compound	symmetry	case	theory	atomic volume [Å³/atom]	expt.
ordered MgPbS0.5Se1.5	P3m1	-	DFT (PBEsol)	30.5	-
Ti2Mo2C3	R3m	-	MACE-MPA-0 (machine-learned potential)	11.2	-
Co2NiGeSi2	P4/mmm	-	DFT (r2SCAN)	11.2	-
Ta5Fe	Cmmm	spins ferromagnetic	DFT (r2SCAN)	16.9	-
Ca3Ag2Ga	P4/mmm	+2% biaxial strain in the (100) plane	DFT (PBEsol)	24.6	-
Pt5SnSb	P4/mmm	at 12 GPa	SevenNet-l3i5 (machine-learned potential)	17.1	-
Ir3PtCu2	P4mm	-	DFT (r2SCAN)	13.6	-
ordered CsCaP0.5As0.5	P4mm	-	B1WC	34.7	-
MgTiO3	R32	R32 order with 75% unlike pairs	DFT (PBEsol)	10.2	MgTiO3 (R-3): volume = 10.25 Å³/atom (diffraction)
KCdFBrCl	Pm	Pm order with 57% unlike pairs	DFT (r2SCAN)	27.2	-
Zn3N2	R-3c	-	PET-OMat-S (machine-learned potential)	11.7	-
Ir2NiCu2Al5	Cm	-1.5% biaxial strain in the (010) plane	PET-OMAD-S (machine-learned potential)	13.8	-
Pt3Si	C2/m	-1% biaxial strain in the (100) plane	r2SCAN+D3(BJ)-ATM	14.6	-
PbCdSn2TeSe3	C2	-	MACE-MPA-0 (machine-learned potential)	28.6	-
NpPSe	P4/nmm	-	DFT (PBEsol)	19.6	-
MnCo7	P4/mmm	-	DFT (r2SCAN)	11.1	-
ordered In0.875Al0.125N	Cm	at 8 GPa	GFN1-xTB (tight binding)	15.4	-
ordered HfS0.5Se0.5Te	Pmm2	at 2 GPa	DFT (r2SCAN)	27.8	-
C4H10N2S4	P21/c	-	vdW-DF-cx	11.9	-
CaCoNiGa2	P42/mmc	-	MACE-MPA-0 (machine-learned potential)	17.1	-
Rh4AuPb3	P4/mmm	-	DFT (PBEsol)	17.4	-
RbCdInI4Br2	C2	-0.75% biaxial strain in the (001) plane	hybrid DFT (HSE06)	43.0	-
Hg2Cd3Se4Te	Imm2	+1% biaxial strain in the (100) plane	SOGGA11	33.7	-
ordered In0.5Ga0.5Se	P3m1	-	MACE-MPA-0+D3(BJ) (machine-learned potential)	27.3	-